DFT (r2SCAN) predicts that KInAs (C2/m) has an enthalpy of formation of -0.6 eV atom⁻¹. DFT (r2SCAN) gives AgAu (P4/mmm) (SL with (m, n) = (3, 3)) a density ρ of 14.38 g/cm3. DFT (PBEsol) predicts that ScFeSiSe (C2/m) (SL with (m, n) = (2, 2)) has a mean density of states in a window of roughly ±0.4 eV centred on EF of 0.584 states/eV per atom, a near-EF spin polarization of -28.31 % and a largest atomic spin magnetic moment of 2.478 μ_B. DFT (PBEsol) gives delta′-NbN a mean density of states in a window of roughly ±0.4 eV centred on EF of 0.218 states/eV per atom. DFT (LDA) gives ordered Cd0.5Hg0.5S (R-3m) a mean density of states in a window of roughly ±0.4 eV centred on EF of 0.372 states/eV per atom. HISS gives HfTi2AlN (Cmcm) a mean density of states in a window of roughly ±0.4 eV centred on EF of 0.360 states/eV per atom. HSE06+D3 gives a sheet of GeP (bilayer, parallel stacking, P above subsurface P) an ionization energy of 5.7 eV. DFT (PBEsol) predicts that Nb6TeS (F4132) (2 + 2 superlattice) has a mean density of states in a window of roughly ±0.4 eV centred on EF of 0.588 states/eV per atom. DFT (PBEsol) predicts that FeReAu2Ga4 (P2/m) (SL with (m, n) = (2, 2)) has a magnetization M of 0.2 Bohr magnetons per atom. optB88-vdW predicts that ZrNiGe (Pnma) has a calculated band gap of 0.0 eV. DFT (r2SCAN) gives MoPdNi2Ge2 (P4mm) (remark: doubtful: the average over energy may be far from the value at the Fermi level itself, and can even change the other way) a mean density of states in a window of roughly ±0.4 eV centred on EF of 0.736 states/eV per atom. hybrid DFT (HSE06) gives MoPt2 (I4/mmm) an elastic modulus C33 of 442.1 GPa, an elastic modulus C44 of 122.7 GPa, an isotropic Poisson ratio (VRH) of 0.304, a vL (polycrystal) of 5.048 km/s, a vt (polycrystal) of 2.680 km/s and a Debye temperature from elastic constants of 361.7 K. HSE12 gives a sheet of MgSnSi2O6 (two monolayers in the same orientation, tin above magnesium) (remark: doubtful) an ionization energy of 3.2 eV. DFT (PBEsol) predicts that Bi2VSbO8 (I-4) (SL with (m, n) = (1, 1)) has a volume of 13 Å³ per atom. PET-OMAD-S (machine-learned potential) predicts that SnSb (Pmma) (SL with (m, n) = (1, 1)) has a volume of 28 Å³ per atom. As measured, SnSb (Fm-3m) has a volume of 28.79 Å³/atom (diffraction). DFT (PBEsol) predicts that TiCrMo2C2N2 (P-3m1) (SL with (m, n) = (2, 2)) has a mean density of states in a window of roughly ±0.4 eV centred on EF of 0.461 states/eV per atom, a near-EF spin polarization of -1.33 % and a largest atomic spin magnetic moment of 0.385 μ_B. rVV10 gives a sheet of BSe (parallel bilayer, Se-on-Se stacking) an ionization energy of 5.7 eV. vdW-DF predicts that ordered Cu2GeSe1.5S1.5 (Pmm2) (SL with (m, n) = (1, 1)) has a mean density of states in a window of roughly ±0.4 eV centred on EF of 0.174 states/eV per atom. HSE06+D3 predicts that a sheet of NiO2 (bilayer, 180° twist, O on top of O) has a calculated band gap of 2.9 eV. sX-LDA gives LaNi (P63/mmc) a mean density of states in a window of roughly ±0.4 eV centred on EF of 0.895 states/eV per atom. optB88-vdW predicts that MnP-type PdGe (Pnma) has a volume of 17 Å³ per atom. Experimentally, PdGe (Pnma) has a volume of 15.75 Å³/atom (diffraction). hybrid DFT (HSE06) gives Nb2Al3Pt3 (Pmmn) (SL with (m, n) = (2, 2)) a calculated band gap of 0.0 eV. MACE-MPA-0 (machine-learned potential) gives CoNi4Ir7 (Cmmm) an enthalpy of formation of 0.0 eV atom⁻¹. OFR2 gives AgAlO2 (P6_3/mmc) an enthalpy of formation of -2.0 eV atom⁻¹.